C10H8N2O4 (C2/c): theory against experiment

Volume: calculated: r2SCAN+rVV10 9.04 Å³/atom | experiment: 9.49 Å³/atom (120 K, diffraction)